Calculated properties

Calculations on Sr2PI (space group R-3m, no. 166) with DFT-PBEsol yield a volume of 33.4 Å³ per atom.

Calculations on GaBP2 (space group R3m, no. 160) with PET-MAD-S 1.6+D3(BJ) (machine-learned potential) yield a lowest optical phonon at the zone centre (negative if imaginary) of 132.7 cm⁻¹.

With DFT-PBE, we obtain for Sc2AlN3 (space group I4/mmm) a calculated band gap of 0.26 eV.

Calculations on ε-dititanium nitride (space group P42/mnm, no. 136) (+1.6% uniaxial strain along [110]) with CHGNet 0.3.0 (machine-learned potential) yield a volume of 12.4 Å³ per atom. As measured, unstrained Ti2N (P42/mnm) has a volume of 12.37 Å³/atom (diffraction).

Calculations on PtRuAgAl (space group F-43m, no. 216) with DFT-PBEsol yield a lowest optical phonon at the zone centre (negative if imaginary) of 137.4 cm⁻¹.

Calculations on ordered Si0.5Ge0.5 (space group P-3m1, no. 164) (+3% biaxial strain in the (0001) plane) with GFN1-xTB (tight binding) yield an energy relative to the unstrained cell of 20.06 meV/atom and a mean in-plane stress, positive in tension of 4.366 GPa.

With DFT-r2SCAN, we obtain for SrMg2Si2 (space group P-3m1, no. 164) (remark: without LO-TO splitting) a highest zone-center phonon of 280 cm⁻¹.

With HSE06@PBE, we obtain for 3C-SiC (space group F-43m) (at 3 GPa) a calculated band gap of 2.27 eV. Measurements on SiC (cubic, F-43m) at ambient pressure find a band gap of 2.39 eV (300 K).